| Compound | Symmetry | experimental value | Theory | Remark | Formation enthalpy [eV atom⁻¹] |
|---|---|---|---|---|---|
| RuNiAgAl2 | I4mm | - | PBEsol | - | -0.43 |
| Ag4Al4S5O3 | P1, #1 | - | LDA | - | -1.30 |
| LaAuS2 | Pnnm, #58 | - | LDA+SOC | doubtful: it includes the strain energy of another functional's geometry | -1.41 |
| Ti2PtAu | Cmmm, #65 | - | MACE-MPA-0 (machine-learned potential) | - | -0.61 |
| MgBeSe2 | I-42d, #122 | - | r2SCAN | - | -1.16 |
| AuCu | Pm-3m, #221 | AuCu (P4/mmm): formation enthalpy = -18 kJ/mol | vdW-DF-cx | - | -0.05 |
| CdZnHg2SeTe3 | Cm, #8 | - | LDA | doubtful: it includes the strain energy of another functional's geometry | -0.24 |
| Au3Ga2 | P-3m1, #164 | - | RPA@r²SCAN | doubtful: it includes the strain energy of another functional's geometry | -0.09 |